First-principles data

- Zn4SO3 (#215), N incorporated on the O sublattice (NO), sublattice concentration 1/12: revPBE+D3 (remark: doubtful: it includes the strain energy of another functional's geometry) substitutional energy 4.09 eV
- LaAgPb5 (#123), Zr incorporated on the La sublattice (ZrLa), sublattice concentration 1/4: DFT (PBEsol) a-axis lattice constant 4.888 Å, unit cell dimension c 8.275 Å, average distance from the dopant site to its 12 nearest neighbors 3.370 Å, volume change per atom -1.457 %
- 6H-ZnS (P63mc), (10-10) surface, 11.1 Å film: DFT-LDA electron affinity 4.33 eV; vs experiment: ZnS (zincblende, F-43m): electron affinity = 3.9 eV
- ZrTiTe3Se, nanosheet: DFT-LDA density of states within about 0.4 eV of the Fermi energy 0.383 states/eV per atom
- arsenic triselenide (As2Se3) (#14), nanosheet, layer count 2: HSEsol valence band maximum below the vacuum level 5.64 eV
- PdCo3 (#187): DFT (PBEsol) net spin moment 1.35 μB per atom
- Ga2NP (#160), neutral antisite Ga on the P sublattice (GaP), 28-site supercell: DFT (PBE) density of states within about 0.4 eV of the Fermi energy 0.166 states/eV per atom
- Al5PAs4 (#82), neutral Al vacancy defect (VAl) (next to 4 As), 30-site supercell: DFT (PBEsol) (remark: doubtful: the moment doesn't fit the electron count, so bands are partly filled on this k-mesh) total spin moment per cell 1.296 μB, largest atomic spin magnetic moment 0.085 μB
- chromium sulfide bromide (CrSBr) (#59): HSEsol calculated largest spacing between adjacent energy levels near the Fermi level 1.627 eV, calculated E_gap (HOMO-LUMO) 1.627 eV, largest atomic spin magnetic moment 3.118 μB; vs experiment: optical gap = 1.34 eV (295 K, exciton resonance from polarised reflectance), ordered moment = 3.09 μB (orthorhombic FeOCl-type, for Cr, 1.8 K, neutron powder diffraction)
- TiIrSi2 (Pmc21), (110) surface, 8.9 Å film: DFT (PBEsol) workfunction 4.74 eV
- WMoS2Se2 (P1), neutral Se vacancy (site 2 of 4), 24-atom cell: PBE0@PBE calculated largest spacing between adjacent energy levels near the Fermi level 1.461 eV, calculated E_gap (HOMO-LUMO) 1.461 eV; vs experiment: WMoS2Se2 (alloy, P63/mmc): optical gap = 1.74 eV (nanostructure, UV-Vis absorbance)
- Re2Ni4GaAl(100) surface (#12), film 10.6 angstroms in thickness: DFT (PBEsol) mean nearest-neighbor separation 2.430 Å, film thickness measured between the outermost atomic centers 10.04 Å, shortest interatomic contact 2.351 Å
- In2PSb (R3m), Sn substituting for In (next to 1 P and 3 Sb), 12.5% Sn: DFT (PBE) density of states within about 0.4 eV of the Fermi energy 0.165 states/eV per atom
- HfTiGe2Si2 (C2), (100) surface, 8.8 Å film: DFT (PBEsol) density of states within about 0.2 eV of the Fermi energy 0.492 states/eV per atom
- MoSi2-type Hf2Cu(110) surface (#139), film 8.8 angstroms in thickness: DFT-LDA density of states within about 0.2 eV of the Fermi energy 1.173 states/eV per atom
- tin dioxide (SnO2) (#154), (0001) slab, film 12.5 angstroms in thickness: DFT (PBEsol) electron affinity 5.76 eV; vs experiment: SnO2 (P42/mnm): electron affinity = 4.8 eV
- Si2CGe (#160): DFT (PBE) cell volume per atom 15.5 Å3/atom
- rhombohedral bismuth triiodide: HSE06 hybrid DFT calculated minimum direct band gap 3.036 eV; vs experiment: smallest direct gap = 1.96 eV (single crystal, spectroscopic ellipsometry)
- 3C-silicon carbide(110) surface, d_slab = 9.2 Å, hydrogen termination: HSE06@PBE valence band maximum below the vacuum level 5.69 eV
- IrCu5 (#12): DFT (PBE) density of states within about 0.2 eV of the Fermi energy 0.569 states/eV per atom
- Ti2CN (#123), Ge incorporated on the C sublattice (GeC), sublattice concentration 1/8: DFT (PBEsol) density of states within about 0.4 eV of the Fermi energy 0.337 states/eV per atom
- W2GeSi3 (#38), neutral antisite Ge on the Si sublattice (GeSi) (next to 3 Ge, 2 Si and 5 W), 36-site supercell: DFT (PBE) avg. 1NN radial relaxation around the defect (+ outward, − inward) 0.024 Å, maximum displacement of a host atom from its unrelaxed position 0.030 Å
- Fe2Sc3InS8 (#166): DFT (PBE) cell volume per atom 20.9 Å3/atom
- LiBiCl2Br2 (#65): HSE06@PBE calculated largest spacing between adjacent energy levels near the Fermi level 3.506 eV, calculated E_gap (HOMO-LUMO) 3.506 eV